First-principles data

* CdP$_4$ (cadmium tetraphosphide) (space group P2$_1$/c, no. 14): r2SCAN with independent particles and HSE06's gap, where absorption reaches 1 per μm (remark: by direct transitions alone, 0.33 eV above the indirect gap) photon energy at which the absorption coefficient reaches 1 μm⁻¹ 1.35 eV
* Ag$_5$Ti$_2$ (space group I4/mmm, no. 139): r2SCAN heat of formation 0.0 eV per atom
* GeAs$_4$Se$_4$ (space group P-3m1, no. 164): r2SCAN+D4, with independent particles 193 nm k value of the film 1.76, n (film, λ = 193 nm) 0.87
* CoLaSiN (space group P4/nmm, no. 129): r2SCAN crystal density 5.59 g/cm3, formation energy with respect to competing phases 561 meV/atom, cohesive energy 5.08 eV per atom, density of states at the Fermi level 0.48 per eV per atom
* Zn (space group Fm-3m): r2SCAN atomic volume 14 Å^3/atom; vs experiment: Zn (P63/mmc): volume 15.21 Å³/atom (diffraction)
* palladium cobaltate delafossite: r2SCAN, for the best-conducting or the mean polarisation (remark: above a zero of ε1 at 1.03 eV that is too damped to count) lowest plasmon energy for the most conductive or the average polarisation 8.68 eV
* Mg$_3$Nd (space group Fm-3m, no. 225): PBEsol resistivity of a square wire of width 8 nm at 300 K 38.1 uOhm cm
* AlSiCN (space group Pmn2$_1$, no. 31): DD-RSH-CAM computed bandgap energy 4.5 eV
* TiCo$_2$Si (space group Fm-3m, no. 225): r2SCAN atomic volume 12 Å^3/atom
* Mn$_2$Sm (space group Cmcm, no. 63): r2SCAN (remark: 4f moments left out) maximum local moment m$_{max}$ 3.87 μB, saturation magnetization 0.00 T, modulus of the electron spin polarization P(E$_F$) 3 %, energy change from FM to the most stable non-FM ordering -233 meV per magnetic atom
* Ti$_2$ON (space group R-3m, no. 166): r2SCAN bulk elastic modulus 252 GPa
* Pt$_8$DyP$_2$ (space group C2/m, no. 12): r2SCAN heat of formation -0.7 eV per atom